DFT results

compound	symmetry	system	functional	remark	result	experiment
Al6CuNi3Pt2	#38	-	rev-vdW-DF2	doubtful: it includes the strain energy of another functional's geometry	ΔEf -0.7 eV per atom	-
ZrTeS4	#10	-	vdW-DF-cx	doubtful	hole effective mass (harmonic mean over directions) 0.281 m₀	-
α-CTa2	#164	pressurized to 2.5 GPa	r2SCAN	-	V/N 14 A^3/atom	CTa2 (P-3m1) at ambient pressure: volume = 13.77 Å³/atom (293 K, diffraction)
SnInNi2	#40	pressurized to 4 GPa	r²SCAN+SOC	-	density of electronic states g(E) within roughly 0.2 eV on either side of the Fermi level 0.454 states/eV per atom	-